Simulation summary

crystal  space group  theory  remark  result  experiment
FePt2O6  P-31m  DFT (r2SCAN)  may be too low, without LO-TO splitting  maximum phonon frequency 654 cm^-1  -
acetonitrile (C2H3N)  Cmc21  r²SCAN+rVV10  -  maximum phonon frequency 3108 cm^-1; ωLO,max at Γ 3107 cm^-1; mean vibrational frequency 1143 cm^-1; Debye temperature from the first moment of the phonon density of states 2194 K; max. phononic bandgap width 829 cm^-1; zero-point energy 212.7 meV per atom  -
olivine-type Mg2SnS4  -  DFT (r2SCAN)  -  maximum phonon frequency 421 cm^-1; ωLO,max at Γ 421 cm^-1; mean vibrational frequency 218 cm^-1; Debye temperature from the first moment of the phonon density of states 419 K; max. phononic bandgap width 16 cm^-1; zero-point energy 40.6 meV per atom  -
lithium hexafluororhodate(IV) (Li2RhF6)  P42/mnm  DFT (r2SCAN)  has imaginary modes; may be too low, without LO-TO splitting  maximum phonon frequency 650 cm^-1  -
Bi2CdGeO6  Pbcn  DFT (r2SCAN)  -  maximum phonon frequency 780 cm^-1; ωLO,max at Γ 780 cm^-1  -
Sr4N2F5  Immm  DFT (r2SCAN)  has imaginary modes; may be too low, without LO-TO splitting  maximum phonon frequency 1230 cm^-1  -
LaInS3  Pnma  DFT (r2SCAN)  -  maximum phonon frequency 324 cm^-1; ωLO,max at Γ 324 cm^-1; mean vibrational frequency 176 cm^-1; Debye temperature from the first moment of the phonon density of states 338 K; max. phononic bandgap width 0 cm^-1; zero-point energy 32.8 meV per atom  -
CaCoF5  C2/c  r²SCAN+U  -  maximum phonon frequency 688 cm^-1; ωLO,max at Γ 688 cm^-1  -
DySI  Pmmn  r²SCAN+rVV10  -  maximum phonon frequency 341 cm^-1; ωLO,max at Γ 337 cm^-1; mean vibrational frequency 141 cm^-1; Debye temperature from the first moment of the phonon density of states 271 K; max. phononic bandgap width 39 cm^-1; zero-point energy 26.3 meV per atom  -
RbGaH2AsO4F3  C2/c  DFT (r2SCAN)  -  maximum phonon frequency 3279 cm^-1; ωLO,max at Γ 3279 cm^-1; mean vibrational frequency 552 cm^-1; Debye temperature from the first moment of the phonon density of states 1060 K; max. phononic bandgap width 1954 cm^-1; zero-point energy 102.7 meV per atom  -
Mg2Rh3O8  C2/m  DFT (r2SCAN)  may be too low, without LO-TO splitting  maximum phonon frequency 666 cm^-1  -
RbV(HPO3)2  Cmc21  r²SCAN+U  -  maximum phonon frequency 2556 cm^-1; mean vibrational frequency 615 cm^-1; Debye temperature from the first moment of the phonon density of states 1179 K; max. phononic bandgap width 1259 cm^-1; zero-point energy 114.3 meV per atom; specific heat at constant volume at 298 K 0.612 J/(g K)  -
germanium disulfide (GeS2)  Ibam  r²SCAN+rVV10  -  maximum phonon frequency 455 cm^-1; mean vibrational frequency 234 cm^-1; Debye temperature from the first moment of the phonon density of states 449 K; max. phononic bandgap width 50 cm^-1; zero-point energy 43.5 meV per atom; specific heat at constant volume at 298 K 0.478 J/(g K)  GeS2 (amorphous): Debye temperature = 170 K (low-temperature limit)
Be3Al2Si6O18 beryl  -  DFT (r2SCAN)  -  maximum phonon frequency 1296 cm^-1; ωLO,max at Γ 1296 cm^-1; mean vibrational frequency 560 cm^-1; Debye temperature from the first moment of the phonon density of states 1075 K; max. phononic bandgap width 43 cm^-1; zero-point energy 104.2 meV per atom  Debye temperature = 799 K (from elastic constants, measured elastic constants)
La2RhIn8  P4/mmm  DFT (r2SCAN)  -  maximum phonon frequency 177 cm^-1; mean vibrational frequency 103 cm^-1; Debye temperature from the first moment of the phonon density of states 197 K; max. phononic bandgap width 0 cm^-1; zero-point energy 19.1 meV per atom; specific heat at constant volume at 298 K 0.206 J/(g K)  -
lead fluorobromide (PbBrF)  P4/nmm  DFT (r2SCAN)  -  maximum phonon frequency 342 cm^-1; ωLO,max at Γ 341 cm^-1; mean vibrational frequency 119 cm^-1; Debye temperature from the first moment of the phonon density of states 227 K; max. phononic bandgap width 29 cm^-1; zero-point energy 22.0 meV per atom  -